Task: estimate the PBE+D3(BJ) result for ordered MoS0.75Te1.25 (space group #6) (+3% biaxial strain in (001), no Poisson relaxation).
Answer: theoretical smallest direct gap 0.817 eV

Task: estimate the MACE-MPA-0 (machine-learned potential) result for Cs3PtF5 (space group #127).
Answer: elastic constant C11 27.74 GPa, elastic constant C12 17.02 GPa, elastic constant C13 15.53 GPa, elastic constant C33 36.40 GPa and elastic constant C44 -2.04 GPa

Task: estimate the DFT-PBE result for Pb2Sn2S3Se (space group Pm) (+1.5% shear strain between [010] and [100]).
Answer: theoretical smallest direct gap 0.238 eV

Task: estimate the HSE06@PBE result for C2Si (space group #156).
Answer: theoretical smallest direct gap 4.051 eV

Q: What does SevenNet-0 (machine-learned potential) give for RuPdGeSi (space group #31)?
A: The bulk modulus is 150 GPa.

Task: estimate the DFT (LDA) result for ZB indium arsenide (+1.5% uniaxial deformation along [111]).
Answer: energy relative to the unstrained cell 1.546 meV/atom and uniaxial stress, positive in tension 1.354 GPa

Task: estimate the WC result for SrAg4PBi (space group #160).
Answer: density of states within about 0.2 eV of the Fermi level 0.195 states/eV per atom

Q: What does PBE+D3(BJ) give for TiS2 (space group P-3m1) (+1.5% biaxial strain in the (0001) plane)?
A: The volume is 18.4 Å³ per atom.
In experiments on unstrained TiS2 (P-3m1), the volume is 19.14 Å³/atom (diffraction).

Task: estimate the DFT-r2SCAN result for Sr3HfMn2O9 (space group #99) (-2.25% biaxial strain in (001), no Poisson relaxation).
Answer: density of states within about 0.4 eV of the Fermi level 0.262 states/eV per atom, largest spin moment on one atom 2.723 μB, energy relative to the unstrained cell 17.91 meV/atom and mean in-plane stress, positive in tension -10.32 GPa

Q: What does MACE-MPA-0 (machine-learned potential) give for Ag5In3Sb4 (space group #25) (remark: without LO-TO splitting)?
A: The highest zone-center phonon frequency is 126 cm⁻¹.

Q: What does PBE+U give for In2Ti3VO9 (space group #12)?
A: The lattice constant a is 19.25 Å, the lattice constant b is 3.806 Å, the lattice constant c is 12.21 Å and the β of the conventional cell is 106.4 °.

Q: What does DFT (LDA) give for Pb2SnTiO6 (space group #107)?
A: The mean electron effective mass is 0.31 electron masses.

Task: estimate the LDA (VWN) result for WCo (space group Pm-3m) (on the lattice of TaCo).
Answer: net magnetic moment 0.00 μB per atom

Q: What does DFT-PBEsol give for α-magnesium antimonide?
A: The shear modulus (Hill average) is 19.33 GPa, the Young's modulus (Hill average) is 50.67 GPa, the elastic constant C11 is 76.46 GPa, the elastic constant C12 is 40.77 GPa, the elastic constant C13 is 23.20 GPa and the elastic constant C33 is 76.27 GPa.
Experimentally, it has a shear modulus of 15.7 GPa (resonant ultrasound spectroscopy) and a Young's modulus of 41 GPa (approximate value).

Task: estimate the WC result for In6SbBi5 (space group #25) (+2% biaxial strain in (001), no Poisson relaxation) (remark: doubtful).
Answer: density of states within about 0.4 eV of the Fermi level 0.336 states/eV per atom

Q: What does DFT-PBEsol give for InCuOTe (space group #25)?
A: The lattice constant a is 3.816 Å, the lattice constant b is 4.008 Å, the lattice constant c is 5.332 Å, the density is 6.556 g/cm³, the mean distance to the nearest neighbour is 2.237 Å and the shortest distance from Te to its first shell of neighbours is 2.528 Å.

Task: estimate the GFN1-xTB (tight binding) result for ordered MoS1.5Se0.5 (space group #156) (-1.5% uniaxial deformation along [1-100]) (remark: doubtful: it relaxed to a cell whose proportions differ from the given one's by over 8%).
Answer: volume 18.3 Å³ per atom

Q: What does MACE-MPA-0+D3(BJ) (machine-learned potential) give for BiSbTe2 (space group #156) (-3.6% biaxial strain in (0001), no Poisson relaxation)?
A: The lowest optical phonon at the zone centre (negative if imaginary) is 24.78 cm⁻¹.

Q: What does PET-MAD-S 1.6 (machine-learned potential) give for ordered Cd0.25Zn0.75Te (space group #115)?
A: The volume is 30.1 Å³ per atom.

Q: What does DFT-r2SCAN give for ThRu3Si2 (space group #191) ((11-20)-plane biaxial strain: +1%)?
A: The volume is 16.6 Å³ per atom.

Q: What does CHGNet 0.3.0 (machine-learned potential) give for La2RuAlO6 (space group #123) (at 1.5 GPa)?
A: The volume is 11.8 Å³ per atom.

Task: estimate the DFT-r2SCAN result for HfMoN2 (space group #123).
Answer: lowest optical phonon at the zone centre (negative if imaginary) -144.3 cm⁻¹

Task: estimate the DFT-PBEsol result for NbV3O8 (space group #65).
Answer: volume 10.2 Å³ per atom

Task: estimate the DFT-PBE result for Na6SbBi (space group #187) (-0.5% uniaxial deformation along [1-100]) (remark: without LO-TO splitting).
Answer: highest zone-center phonon frequency 185 cm⁻¹

Task: estimate the DFT-PBE result for ordered Zn0.5Hg0.5Te (space group #160).
Answer: lattice constant a 4.525 Å, lattice constant c 22.24 Å, density 6.585 g/cm³, mean distance to the nearest neighbour 2.725 Å, shortest distance from Te to its first shell of neighbours 2.666 Å and longest distance from Te to its first shell of neighbours 2.848 Å

Q: What does PET-OMat-S (machine-learned potential) give for Mn3Fe2Ni5 (space group #123)?
A: The formation energy is -0.02 eV per atom.

Q: What does rigid-ion Morse (force field) give for ordered Si0.25Ge0.75O2 (space group #71) ((001)-plane biaxial strain: +3%)?
A: The volume is 9.6 Å³ per atom.

Task: estimate the PET-OMAD-S (machine-learned potential) result for VWCP (space group #160).
Answer: lowest optical phonon at the zone centre (negative if imaginary) 200.0 cm⁻¹

Task: estimate the RPBE result for La2Pd2ZnSn (space group #7) (+2.4% biaxial strain in (100), no Poisson relaxation).
Answer: density of states within about 0.4 eV of the Fermi level 0.691 states/eV per atom

Task: estimate the DFT-r2SCAN result for MgSn2O4 (space group #12) (remark: doubtful: it includes the strain energy of another functional's geometry).
Answer: energy relative to the Imma structure 38.20 meV/atom

Task: estimate the DFT-PBE result for Ca2NdIn (space group #225).
Answer: volume 32.6 Å³ per atom

Q: What does DFT-PBEsol give for wurtzite gallium nitride (space group #186)?
A: The volume is 11.8 Å³ per atom.
Experimentally, it has a volume of 11.52 Å³/atom (diffraction).